Simulation summary

At the HSE level, BaV2P2 (barium vanadium phosphide) (I4/mmm) shows a ΔEf of -0.98 eV/atom.
At the WC level, ordered Mg0.4Cd0.6Te (I-4m2) (+2.4% uniaxial strain along [100], other dimensions held) shows an energy difference ΔE with respect to the unstrained lattice of 3.829 meV/atom and a uniaxial stress (+ tensile, − compressive) of 1.483 GPa.
At the GFN1-xTB (tight binding) level, W (Pm-3n) (+0.75% biaxial strain in the (001) plane) (remark: without LO-TO splitting) shows an ω_max(Γ) of 379 1/cm.
At the GGA-PBEsol level, ordered Sr2NBr0.5I0.5 (R-3m) shows a ΔEf of -1.34 eV/atom.
According to GAM, Sn4Ge2Si3C3 (P1) has a DOS within ~0.4 eV of EF of 0.102 states/eV per atom and a mixing enthalpy with respect to R3m Ge2SiC and R3m Sn2SiC of 20.64 meV/atom.
At the OFR2 level, perovskite MgKF3 shows a volume per atom of 12.4 Å^3/atom. Experiment gives it a volume of 12.67 Å³/atom (diffraction).
According to HISS, CaZn2Si2 (P63/mmc) has a theoretical bandgap energy of 0.00 eV.
According to r²SCAN, VTi3C2P2 (P3m1) has a D_calc of 4.791 g/cm3, a mean nearest-neighbor separation of 2.222 Å, a lattice parameter a of 3.153 Å, a lattice parameter c of 11.29 Å and a mean distance between the P site and its first-shell neighbors of 2.705 Å.
At the MACE-MPA-0 (machine-learned potential) level, Sc3PtNi2 intermetallic (P4/mmm) shows a stiffness matrix element C44 of 44.10 GPa, a νH of 0.331, a polycrystalline longitudinal sound velocity of 4.833 km s⁻¹, a transverse elastic wave velocity in the polycrystal of 2.431 km s⁻¹ and a Debye temperature from elastic constants of 318.0 K.
According to GGA-PBEsol, Ti2PdAu (Fm-3m) (remark: without LO-TO splitting) has an ω_max(Γ) of 210 1/cm.
At the HSEsol level, CaCuPtSi2 (calcium copper platinum silicide) (I-4m2) (+1.2% biaxial strain in the (001) plane) shows a theoretical bandgap energy of 0.00 eV.
According to r²SCAN, PbMgPAs (I2_12_12_1) has a ΔEf of -0.25 eV/atom.
According to HSE, Sr2MgLi intermetallic (P4mm) has a ΔEf of -0.01 eV/atom.
According to HSE, HfV3S6 (hafnium vanadium sulfide) (R-3) has a highest Γ-point phonon frequency of the simulation cell of 433.0 1/cm.
At the r²SCAN level, CuAlSn2O6 (copper aluminum tin oxide) (R3) (at 16 GPa) shows a DOS within ~0.2 eV of EF of 0.554 states/eV per atom.
According to HSE, ordered Zn0.25Hg0.75Te (R3m) has a theoretical bandgap energy of 0.30 eV.